Formula, Symmetry, Case, Method, Computed band-gap energy [eV], experimental value
AlSc2YN4, "C2, No. 5", -, DFT-PBEsol, 0.25, -
Pd2TaScSi2, "R3m, No. 160", -, DFT-r2SCAN, 0.75, -
InSc4N5, "Immm, No. 71", (010)-plane biaxial strain: +1.6%, DFT-PBE, 0.54, -
cubic diamond (C), -, -, DFT-PBEsol, 4.03, "band gap 5.4 eV (diamond, 298 K)"
Ge, P43212, -, HSE06@PBE, 0.67, -
Mg2ScSe3F, "P-6m2, No. 187", "+3% (0001) biaxial strain, out-of-plane dimension fixed", DFT-PBE, 1.54, -
AlIn3B2N6, "Cm, No. 8", with the lattice vectors of Ga3AlB2N6, DFT (LDA), 1.10, -
Ga4TeSe3, P3m1, -0.5% biaxial strain in the (0001) plane, GW (G₀W₀@PBE), 1.34, -
Sn4Se5S3, "Cm, No. 8", "[001] axis strained by +4.5%, remaining dimensions unchanged", DFT (LDA), 0.58, -
W2V, "Fmmm, No. 69", (001)-plane biaxial strain: +0.8%, DFT-PBEsol, 0.00, -
GaAlIn2Se6, "P1, No. 1", -, PBE0@PBE, 2.38, -
alpha-quartz SiO2, -, (11-20)-plane biaxial strain: -0.75%, DFT-PBEsol, 5.83, "unstrained SiO2 (quartz, P3121): band gap 9.0 eV (approximate)"
K2PdCl4, P4/mmm, -, HSE06@PBE, 3.12, "optical gap 1.83 eV (single crystal, 8 K, optical absorption)"
Ti2Hf, "C2/m, No. 12", -1.2% axial strain in the [001] direction, DFT-r2SCAN, 0.00, -
TaLaO4, "P-4m2, No. 115", -, DFT-PBEsol, 1.94, -
W4N3, I4/mmm, at 4 GPa, SCAN, 0.00, -